Computed values

compound; symmetry; system; theory; remark; result; observed
cubic PdAu2In intermetallic; F-43m; -; r2SCAN-L; -; "N(E) within ~0.2 eV of EF 0.334 states/eV per atom; mean Fermi speed 11.45 10⁵ m/s; total energy with respect to the P4/mmm structure 27.24 meV per atom"; -
cubic CeAu2Cd intermetallic; Fm-3m; -; DFT-PBEsol; -; "N(E) within ~0.2 eV of EF 2.002 states/eV per atom; mean Fermi speed 2.058 10⁵ m/s; spin polarisation in the vicinity of the Fermi level 42.38 %"; -
orthorhombic Cu3Zn intermetallic; Pmm2; -; DFT (r2SCAN); -; "N(E) within ~0.2 eV of EF 0.251 states/eV per atom; mean Fermi speed 10.32 10⁵ m/s; direction-averaged Drude plasma frequency 8.322 eV; ρ × λ (directional average) 8.063 10⁻¹⁶ Ω m²"; -
orthorhombic Ta5Zr intermetallic; Cmmm; using the Ta5Nb cell parameters; hybrid DFT (HSE06); -; N(E) within ~0.2 eV of EF 1.080 states/eV per atom; -
cubic YCo4Ga intermetallic; F-43m; uniaxial strain ε = -1% along [001]; SCAN; -; "N(E) within ~0.2 eV of EF 0.967 states/eV per atom; spin polarisation in the vicinity of the Fermi level -45.59 %; largest atomic spin magnetic moment 1.710 Bohr magnetons"; unstrained YCo4Ga (alloy, P6/mmm): ordered moment 1.6 μB (for Co, 2 K, powder neutron diffraction)
hexagonal LaRu intermetallic; P6_3/mmc; -; DFT (r2SCAN); doubtful; N(E) within ~0.2 eV of EF 0.483 states/eV per atom; -
cubic CuAl intermetallic; Pm-3m; under biaxial strain of +2.4% in the (001) plane; DFT (LDA); -; "N(E) within ~0.2 eV of EF 0.283 states/eV per atom; mean Fermi speed 9.408 10⁵ m/s; average in-plane stress (σxx + σyy)/2 (tensile > 0) -1.371 GPa"; -
tetragonal Fe5NiGa2 intermetallic; I4/mmm; under biaxial strain of -2% in the (100) plane; DFT-PBEsol; -; "N(E) within ~0.2 eV of EF 0.786 states/eV per atom; spin polarisation in the vicinity of the Fermi level -27.88 %; largest atomic spin magnetic moment 2.318 Bohr magnetons; E_strained − E_unstrained 12.16 meV per atom; average in-plane stress (σxx + σyy)/2 (tensile > 0) -8.561 GPa"; -
VNi6Cd; P4/mmm; -; r2SCAN+rVV10; -; N(E) within ~0.2 eV of EF 0.864 states/eV per atom; -
tetragonal Ru2Al3 intermetallic; I4/mmm; -; v2-sregTM; -; N(E) within ~0.2 eV of EF 0.264 states/eV per atom; -
tetragonal titanium platinum phosphide TiPt5P; P4/mmm; +1.5% shear deformation between [110] and [001]; r2SCAN+rVV10; -; "N(E) within ~0.2 eV of EF 0.565 states/eV per atom; E_strained − E_unstrained 0.663 meV per atom; shear stress τ 0.935 GPa"; -
hexagonal SrPdCu4 intermetallic; P-6m2; -; DFT-PBEsol; -; "N(E) within ~0.2 eV of EF 0.285 states/eV per atom; Voigt–Reuss–Hill shear modulus 44.60 GPa; Hill Young's modulus EH 117.2 GPa; C11 148.3 GPa; C12 70.50 GPa; C13 78.08 GPa"; -
ZrRu2Si2; I4/mmm; -; LAK; -; N(E) within ~0.2 eV of EF 0.326 states/eV per atom; -
tetragonal zirconium iridium arsenide ZrIr2As2; I4/mmm; -; hybrid DFT (HSE06); -; N(E) within ~0.2 eV of EF 0.292 states/eV per atom; -
ZrSi2CGe2; Imm2; -1.5% biaxial strain in the (100) plane; DFT-PBEsol; -; "N(E) within ~0.2 eV of EF 0.331 states/eV per atom; average in-plane stress (σxx + σyy)/2 (tensile > 0) -3.412 GPa"; -
TaNbVSi6; P2; -; rev-vdW-DF2; -; N(E) within ~0.2 eV of EF 0.415 states/eV per atom; -